First-principles data

compound; space group; system; functional; remark; result; experiment
GeSi2; P3m1; -; GW (G₀W₀@PBE); -; theoretical minimum direct band gap 1.770 eV; -
ScGaN2; P3m1; -; DFT (PBEsol); -; electron effective mass 0.26 mₑ; -
B2 PdCu; Pm-3m; (110) biaxial strain, ε = +1.5%; DFT (PBEsol); -; intrinsic resistivity at 300 K 5 micro-ohm cm; unstrained PdCu (Pm-3m): resistivity = 5.48 μΩ cm (polycrystal, 295 K, resistometry)
Ca3BN3; P4/mmm; -1.2% biaxial strain in the (001) plane; PBEsol on HSE06 bands+SOC; -; "mean mobility of electrons over crystal directions at room temperature 115.7 cm²/(V s); mean mobility of electrons parallel to the strained plane at room temperature 103.7 cm²/(V s); μn (300 K, normal to strain plane) 139.6 cm²/(V s)"; -
hafnium niobium silicide (HfNbSi); P3m1; -; DFT (PBEsol); -; Debye temperature from elastic constants 273.5 K; -
Ni3Pb2S2; R-3m; -; PET-OMAD-S (machine-learned potential); -; atomic volume 17 Å3/atom; volume = 17.51 Å³/atom (diffraction)
rock-salt hafnium carbide; -; +3% [001] uniaxial strain; DFT (PBEsol); -; atomic volume 12 Å3/atom; -
tetragonal barium peroxide; I4/mmm; +1.5% shear deformation between [110] and [001]; DFT (PBEsol); -; "E(ε) − E(0) 0.329 meV atom⁻¹; shearing stress (τ) 0.439 GPa"; -
CuAu-ordered Ga2PAs; -; -; r2SCAN meta-GGA; -; theoretical minimum direct band gap 1.547 eV; GaP0.5As0.5 (alloy, F-43m): smallest direct gap = 2.04 eV (polycrystal, 1e+17 carriers per cm³, 300 K, electroreflectance)
LiBGeS4; I-4; -; DFT (PBEsol); -; "hole conductivity effective mass (directional harmonic mean) 0.689 mₑ; VRH shear modulus G 22.59 GPa; VRH Young's modulus 57.88 GPa; single-crystal elastic constant C11 73.80 GPa; single-crystal elastic constant C12 16.84 GPa"; -
Pd2Si; Fm-3m; -; r2SCAN meta-GGA; -; minimum optical phonon frequency ω_min at the Γ point (imaginary modes negative) 180.3 cm^-1; -
tantalum niobium carbide (TaNbC2); P4/mmm; -; PET-MAD-S 1.6 (machine-learned potential); without LO-TO splitting; maximum zone-center phonon frequency (no LO-TO splitting) 515 cm^-1; -
Al2PAs; P3m1; (0001) biaxial strain, ε = +2.4%; DFT-LDA; -; "E(ε) − E(0) 13.20 meV atom⁻¹; half-trace of the in-plane stress tensor (compression negative) 4.052 GPa"; -
Cd2HgSeTe2; I-4m2; -; DFT (PBEsol); -; "single-crystal elastic constant C44 20.64 GPa; Poisson's ratio from the Hill-averaged bulk and shear moduli 0.356; aggregate compressional wave velocity VP 3.134 km s⁻¹; polycrystalline shear wave velocity 1.483 km s⁻¹; Debye temperature from elastic constants 156.1 K"; -
Pd3Cu3Sn2; P-6m2; -; DFT (PBEsol); -; "mass per unit volume 10.42 g/cc; mean distance to the closest neighbouring atom 2.684 Å; a-axis lattice constant 5.618 Å; lattice parameter c 4.358 Å; average of the 12 shortest interatomic distances from the Pd site 2.753 Å"; -
silicon carbide; P3m1; (0001) biaxial strain, ε = -0.75%; DFT (PBEsol); -; "polycrystalline shear wave velocity 7.332 km s⁻¹; Debye temperature from elastic constants 1096 K"; "SiC (P63mc): transverse speed of sound = 7.64 km/s (ceramic, pressureless sintered Enhanced Hexoloy, residual porosity, density 3.156 g/cm3, ultrasonic); unstrained SiC (3C, F-43m): Debye temperature = 1200 K (quoted as acoustic-phonon Debye temperature, approximate)"
cooperite (platinum(II) sulfide); -; (001) biaxial strain, ε = -4.5%; GFN1-xTB (tight binding); doubtful: it relaxed to a cell whose proportions differ from the given one's by over 8%; atomic volume 18 Å3/atom; unstrained PtS (P42/mmc): volume = 18.36 Å³/atom (diffraction)
phi-AgIn2; I4/mcm; -; DFT (PBEsol); -; E_f -0.1 eV/atom; -
rutile-type iridium oxide; -; (001) biaxial strain, ε = +2.4%; DFT-LDA; -; theoretical energy gap 0.0 eV; unstrained IrO2 (rutile, P42/mnm): band gap = 0 eV (metallic, no gap)
lithium fluoride; -; at 15 GPa; PBE0; -; theoretical minimum direct band gap 13.90 eV; LiF (Fm-3m) at ambient pressure: band gap = 13.7 eV (single crystal, optical absorption)
CrMo3 intermetallic; Fm-3m; -; DFT (PBE); -; density of states within about 0.4 eV of the Fermi energy 0.683 states/eV per atom; -
titanium zirconium nitride (TiZr3N4); I4/mmm; -; r2SCAN meta-GGA; -; E_f -1.9 eV/atom; -
rock-salt strontium telluride; -; at 2 GPa; MS2; -; atomic volume 36 Å3/atom; -
L12 AuCu3; Pm-3m; -; PET-OMAD-S (machine-learned potential); -; E_f 0.0 eV/atom; formation enthalpy = -29 kJ/mol (320 K)